| formula | symmetry | system | functional | remark | result | expt. |
|---|---|---|---|---|---|---|
| trigonal lead tantalum oxide (PbTa2O6) | P-31m | - | DFT (r2SCAN) | - | magnetic moment 0.0 μB/atom | - |
| tetragonal LuOBr | P4/nmm | - | hybrid DFT (HSE06) | - | computed least direct gap 5.49 eV | - |
| cubic intermetallic La4Pb3 | I-43d | - | r2SCAN+rVV10 | - | volume 34 Å³/atom | volume 33.81 Å³/atom (diffraction) |
| tetragonal cesium mercury chloride (Cs2HgCl4) | I4/mmm | - | hybrid DFT (HSE06) | - | computed band gap 2.9 eV | - |
| anti-Th3P4-type Gd4Sb3 | - | - | DFT (r2SCAN) | - | density 8.18 g/cm³; energy above competing phases -26 meV/atom; cohesive energy 4.62 eV/atom; states at Fermi level 0.15 per eV per atom | - |
| tetragonal Bi2LaO4Br | P4/mmm | - | hybrid DFT (HSE06) | - | computed least direct gap 2.80 eV | - |
| rhombohedral manganese telluride (MnTe2) | R-3m | - | r2SCAN+rVV10 | - | formation energy -0.4 eV/atom | MnTe2 (cubic, Pa-3): formation enthalpy -123.4 kJ/mol (298 K) |
| Cs2KCrF6 | Fm-3m | - | r2SCAN+U+rVV10 | the magnetic order is undecided | magnetic moment 0.3 μB/atom | - |
| tetragonal CaB2H8 | I4/m | - | DFT (r2SCAN) | - | magnetic moment 0.0 μB/atom | - |
| orthorhombic lithium silver oxide (Li3AgO2) | Ibam | - | r2SCANh | - | computed band gap 2.7 eV | - |
| monoclinic ZrSc2As2Se2 | P2/c | - | r2SCAN+rVV10 | - | volume 23 Å³/atom | - |
| cubic Na3SbSe4 | I-43m | - | r2SCAN+rVV10 | - | shear modulus 6.5 GPa; Young's modulus 18 GPa | - |
| hexagonal chromium tantalum nitride (CrTaN2) | P6_3/mmc | - | DFT (r2SCAN) | - | density 10.95 g/cm³; energy above competing phases 59 meV/atom; cohesive energy 6.31 eV/atom; states at Fermi level 0.07 per eV per atom | - |
| tetragonal intermetallic LaAu2Al2 | P4/nmm | - | DFT (r2SCAN) | - | formation energy -0.8 eV/atom | - |
| orthorhombic intermetallic Lu2NpSc2Pt5 | Cmcm | - | DFT (PBEsol) | - | density 14.03 g/cm³; states at Fermi level 1.28 per eV per atom | - |
| BaMnO3 | P63cm | - | r2SCAN+U | - | volume 14 Å³/atom | volume 13.46 Å³/atom (diffraction) |
| BePO2F3 | Ima2 | - | DFT (r2SCAN) | - | density 2.19 g/cm³; cohesive energy 5.13 eV/atom | - |
| MnV4O5 | R-3m | - | r2SCAN+U | - | formation energy -2.1 eV/atom | - |
| cubic Ca3SiO | Pm-3m | - | DFT (r2SCAN) | - | bulk modulus 66 GPa | - |
| monoclinic CuBa2O2Br2 | P2_1/m | - | r2SCAN+rVV10 | - | formation energy -2.2 eV/atom | - |
| trigonal bismuth magnesium gallium sulfide (BiMg2GaS5) | P3m1 | gap: HSE06, wavelength: 500, thickness: 500 | r2SCAN with independent particles and HSE06's gap, where absorption reaches 1 per μm | by direct transitions alone, 0.44 eV above the indirect gap | photon energy at which absorption reaches 1 per μm 2.19 eV | - |
| hexagonal intermetallic Th7Fe3 | P6_3mc | - | DFT (r2SCAN) | - | density 11.77 g/cm³; energy above competing phases 74 meV/atom; cohesive energy 5.48 eV/atom; states at Fermi level 1.03 per eV per atom | - |
| trigonal Ni2SeBr2 | P-3m1 | - | r2SCAN+rVV10 | - | computed least direct gap 1.65 eV | - |
| trigonal lanthanum bismuth oxide (LaBi3O6) | P31c | - | DFT (PBE) | - | magnetic moment 0.0 μB/atom | - |